Simulation summary

Task: estimate the rMS-RPBEl result for the Ni-Al compound Ni2Al3 (space group I4/mmm).
Answer: cell volume per atom 12.8 Å^3/atom

Task: estimate the optB88-vdW result for 1T-TiTe2 (space group P-3m1) (-1% biaxial strain in the (11-20) plane).
Answer: cell volume per atom 28.0 Å^3/atom
When unstrained TiTe2 (P-3m1) is measured, the volume is 26.76 Å³/atom (diffraction).

Q: What does HSE06@PBE give for chalcopyrite MgSiN2 (space group I-42d) (-1.2% (001) biaxial strain)?
A: The calculated electronic band gap is 4.75 eV.
When unstrained MgSiN2 (Pna21) is measured, the band gap is 5.6 eV (X-ray emission and absorption).

Q: What does GGA-PBEsol give for the barium strontium magnesium oxide BaSr2Mg3O6 (space group C2) (+3% [100]/[010] shear strain)?
A: The hole conductivity effective mass (directional harmonic mean) is 2.858 m₀, the E_strained − E_unstrained is 1.746 meV/atom and the shear stress is 1.191 GPa.

Q: What does r²SCAN give for HfAg3 (space group P4/nmm)?
A: The volumetric mass density is 11.23 g/cm³, the average nearest-neighbor distance is 2.919 Å, the unit-cell parameter a is 3.037 Å, the lattice parameter c is 16.09 Å and the mean distance between the hafnium site and the 12 closest atoms is 3.036 Å.

Task: estimate the r²SCAN result for C14H14N4O6 (space group P-1) (remark: doubtful: it includes the strain energy of another functional's geometry).
Answer: ΔEf -0.41 eV atom⁻¹

Q: What does r²SCAN give for FrAg2CuS2 (space group C2/m)?
A: The calculated electronic band gap is 2.05 eV.

Task: estimate the rVV10 result for C6H4Br2O2Se (space group Pc) (P = 1.5 GPa).
Answer: cell volume per atom 12.6 Å^3/atom
In the lab, C6H4Br2O2Se (Pc) at ambient pressure shows a volume of 13.96 Å³/atom (120 K, diffraction).

Q: What does PBEsol+DMFT give for C15 YCo2?
A: The calculated electronic band gap is 0.00 eV.
As measured, YCo2 (Fd-3m) has a band gap of 0 eV (a metal, no gap).

Q: What does r²SCAN+D3(BJ) give for PbI4 (space group I-42m)?
A: The calculated lowest direct bandgap is 0.865 eV.

Task: estimate the GGA-PBEsol result for the mercury indium gallium sulfide HgInGa4S8 (space group P-42m).
Answer: ΔEf -0.54 eV atom⁻¹

Task: estimate the r²SCAN result for the potassium barium cadmium sulfide K2BaCd2S4 (space group C2/m) (remark: doubtful).
Answer: hole conductivity effective mass (directional harmonic mean) 1.173 m₀

Task: estimate the r²SCAN result for Ag2ZnSiTe4 (space group I-4).
Answer: cell volume per atom 29.8 Å^3/atom

Q: What does HSE give for CsHgNO3Cl2 (space group P63/mmc) (remark: doubtful: it relaxed to a cell whose proportions differ from the given one's by over 8%)?
A: The calculated electronic band gap is 4.65 eV.
Experiment gives it a band gap of 3.1 eV.

Task: estimate the PET-OMat-S (machine-learned potential) result for the Mn-Fe-Co-Ni compound MnFe4Co4Ni (space group P4mm).
Answer: arithmetic mean of the Voigt and Reuss shear moduli 56.20 GPa, Young's modulus (Voigt–Reuss–Hill average) 147.8 GPa, elastic constant C11 237.5 GPa, elastic constant C12 29.27 GPa, elastic constant C13 120.9 GPa and elastic constant C33 188.9 GPa

Task: estimate the HSE03 result for CBrN (space group Imm2).
Answer: calculated lowest direct bandgap 6.320 eV and hole conductivity effective mass (directional harmonic mean) 1.590 m₀

Q: What does revPBE0 give for YGaCl6 (space group Fm-3m)?
A: The cell volume per atom is 31.6 Å^3/atom.

Q: What does HSE give for the calcium copper telluride CaCu2Te2 (space group P-3m1)?
A: The electron effective mass is 0.38 m₀.

Task: estimate the GGA-PBEsol result for Sr2Sc2O5 (space group P4/mmm).
Answer: ΔEf -3.24 eV atom⁻¹

Task: estimate the GGA-PBEsol result for the calcium nickel antimonide CaNi2Sb2 (space group I4/mmm).
Answer: cell volume per atom 19.8 Å^3/atom

Q: What does r²SCAN give for B2 TiRu (space group Pm-3m) (-1.5% uniaxial strain along [111], other dimensions held)?
A: The calculated electronic band gap is 0.00 eV.
In experiments on unstrained TiRu (B2, Pm-3m), the band gap is 0 eV (a metal, no gap).

Q: What does HSE give for the cobalt indium titanium oxide CoIn2TiO6 (space group R3) (+1.5% (0001) biaxial strain)?
A: The calculated electronic band gap is 2.88 eV.

Q: What does GGA-PBEsol give for BaCu3O4 (space group Cmmm) (-0.75% uniaxial strain along [100]) (remark: doubtful)?
A: The largest single-site spin moment (m_max) is 0.181 μ_B and the E_strained − E_unstrained is 0.530 meV/atom.

Task: estimate the HSE06+D3 result for ZrSe2O6 (space group P-3m1) (+3% biaxial strain in the (0001) plane) (remark: doubtful: it relaxed to a cell whose proportions differ from the given one's by over 8%).
Answer: cell volume per atom 17.2 Å^3/atom